With GGA-PBE, we obtain for Pb4SnSe5 (I4/mmm) a cell volume per atom of 29.6 A^3/atom.
Calculations on Ru₅Rh (P6̄m2) with GGA-PBEsol yield a cell volume per atom of 13.3 A^3/atom.
Calculations on Na₃HfF₈ (Cmcm) ((010) in-plane biaxial strain of -4.5%) with PET-OMAD-S (machine-learned potential) yield a cell volume per atom of 14.4 A^3/atom.
With LDA, we obtain for MoTiAgAl₆ (P2) (at 7.5 GPa) a cell volume per atom of 14.6 A^3/atom.
Calculations on ordered Si₀.₅Sn₀.₅ (Fm3̄m) with LDA yield a cell volume per atom of 21.2 A^3/atom.
Calculations on Ag₃In (P3̄m1) ((0001) in-plane biaxial strain of +2.4%) with LAK yield a cell volume per atom of 21.6 A^3/atom. Experiment gives unstrained Ag3In (Pm-3m) a volume of 17.79 Å³/atom (diffraction).
Calculations on cubic K3Bi (Fm-3m) with GGA-PBE yield a cell volume per atom of 40.8 A^3/atom. Measurements on K3Bi (P63/mmc) find a volume of 45.17 Å³/atom (diffraction).
Calculations on ordered Hf₀.₅Zr₀.₅O₂ (P4̄m2) ((001) in-plane biaxial strain of -2%) with SevenNet-0+D3(BJ) (machine-learned potential) yield a cell volume per atom of 10.9 A^3/atom.
With MACE-MPA-0 (machine-learned potential), we obtain for La₂CoNiS₆ (R3̄) a cell volume per atom of 18.8 A^3/atom.
Calculations on NaS (P6₃/mmc) with GGA-PBE yield a cell volume per atom of 28.1 A^3/atom. Experimentally, NaS (R-3m) has a volume of 26.23 Å³/atom (diffraction).
With GGA-PBE, we obtain for SmCo₄C (P6/mmm) a cell volume per atom of 12.3 A^3/atom.
Calculations on WFe2Al (I4/mmm) with PET-OMat-S (machine-learned potential) (remark: doubtful) yield a cell volume per atom of 12.5 A^3/atom.